RPBE run on TiNiSi2, (100) film, about 8 Å thick (on the ordered crystal's own axes) finished: electronic DOS in a window of about ±0.2 eV centered on the Fermi energy = 0.469 states/eV per atom
PW91 run on TaW, slab cut parallel to the (010) plane, ~9 Å slab cut parallel to {110} of the cubic parent structure, with Nb occupying the outermost Ta sites finished: electronic DOS in a window of about ±0.2 eV centered on the Fermi energy = 0.768 states/eV per atom
GGA-PBE run on monoclinic ordered Ga₀.₅Al₀.₅N in #8, (010) surface plane, 7.9 Å thick film finished: CBM depth below vacuum = 3.61 eV
MACE-MPA-0 (machine-learned potential) run on orthorhombic W₂MoSi₆ in #21, Re substitutional on Mo (Re_Mo), on 1 of 4 sublattice sites finished: substitution energy E_sub = 0.79 eV
HSE run on monoclinic VSnS₃Se in #11 finished: net magnetization = 0.22 μB/atom
PBE+D3(BJ) run on rhombohedral InSbSe₃ in #160, free-standing 2D crystal, N = 2 layers finished: computed VBM–CBM gap = 0.45 eV; vs experiment: bulk InSbSe3 (Pnma): band gap 0.92 eV (optical measurement)
GGA-PBEsol run on marcasite FeTe₂, (010) surface plane, 15.4 Å thick film finished: net magnetization = 0.21 μB/atom
PW91 run on trigonal ordered Sn₀.₂₅Si₀.₁₂₅Ge₀.₆₂₅ in #156 (remark: doubtful: it includes the strain energy of another functional's geometry) finished: enthalpy of mixing ΔH_mix from the P3m1 end members SnGe₃ and SnSi₃ = 5.589 meV/atom
GGA-PBEsol run on rhombohedral InGa₂AlS₆ in #146 finished: volume per atom = 18.6 A^3/atom
GGA-PBEsol run on hexagonal TiNbAlC in #187 finished: electronic DOS in a window of about ±0.4 eV centered on the Fermi energy = 0.345 states/eV per atom
GGA-PBE run on BaHfO2 in R3m, (11-20) surface, 7.4 Å film finished: valence band maximum below the vacuum level = 2.26 eV
RPBE run on monoclinic BaNCSCl in #11, (010) surface plane, 6.9 Å thick film (remark: doubtful: it includes the strain energy of another functional's geometry) finished: γ_surf = 0.20 J m-2
MACE-MPA-0 (machine-learned potential) run on ScZnAlO4 in R3m, (11-20) surface, 8.0 Å film finished: γ_surf = 1.12 J m-2
GGA-PBEsol run on Ti3Nb2N5 in Immm, (001) surface, 15.2 Å film finished: electronic DOS in a window of about ±0.2 eV centered on the Fermi energy = 0.481 states/eV per atom
GGA-PBEsol run on TiSi₂, slab cut parallel to the (001) plane, approx. thickness 7 Å, Al instead of the outermost Si finished: electron work function = 4.49 eV
MACE-MPA-0+D3(BJ) (machine-learned potential) run on monoclinic Sn₃S₂Se₄ in #8 (remark: without LO-TO splitting) finished: ω_max(Γ) = 290 cm-1